First-principles data

optPBE-vdW run on Pd9GaSn2 (P4/mmm), Zn substituting for Pd (site 4 of 4), 11.1% Zn finished: density of states within about 0.4 eV of the Fermi level = 0.301 states/eV per atom
vdW-DF2 run on Ir2Cu3Al3 (P3m1, No. 156), neutral Al vacancy (VAl) (6-fold site), 32 atoms/cell finished: density of states within about 0.4 eV of the Fermi level = 0.350 states/eV per atom
HSE run on HfMn4Ga (F-43m, No. 216) finished: density of states within about 0.4 eV of the Fermi level = 0.353 states/eV per atom, spin polarisation near the Fermi level = 10.83 %, largest spin moment on one atom = 3.537 μB
GGA-PBEsol run on Pt6PdNi (P4/mmm, No. 123), neutral Pt vacancy (VPt) (next to 4 Ni and 8 Pt), 32 atoms/cell finished: density of states within about 0.4 eV of the Fermi level = 1.409 states/eV per atom, spin polarisation near the Fermi level = -16.54 %, net spin moment of the cell = 6.905 μB, largest spin moment on one atom = 0.826 μB
r²SCAN run on Yb3Cu4Si4 (C2/m, No. 12) (remark: doubtful: two programs disagree under PBEsol) finished: density of states within about 0.4 eV of the Fermi level = 3.281 states/eV per atom
r²SCAN run on Au4Cu2LiZn2 (C2/m, No. 12) finished: density of states within about 0.4 eV of the Fermi level = 0.250 states/eV per atom, energy of mixing from Au4Cu2Zn3 and Au4Cu2Li3 in the C2/m structure = -10.01 meV/atom
SOGGA11 run on L21 ScCo2Sn finished: density of states within about 0.4 eV of the Fermi level = 0.589 states/eV per atom, spin polarisation near the Fermi level = 29.31 %, largest spin moment on one atom = 0.587 μB [experiment: ordered moment 0.55 μB (for Co, magnetization at 5 K)]
r²SCAN run on W (tungsten) (Im-3m, No. 229) finished: density of states within about 0.4 eV of the Fermi level = 0.409 states/eV per atom, shear modulus (Hill average) = 158.2 GPa, Young's modulus (Hill average) = 408.1 GPa, elastic constant C11 = 553.6 GPa, elastic constant C12 = 207.9 GPa, elastic constant C44 = 149.2 GPa [experiment: shear modulus 160.6 GPa (293 K), Young's modulus 415 GPa (293 K), C11 522.4 GPa (bcc, 298 K), C12 198 GPa (cubic, single crystal, 293 K), C44 157 GPa (single crystal, 298 K)]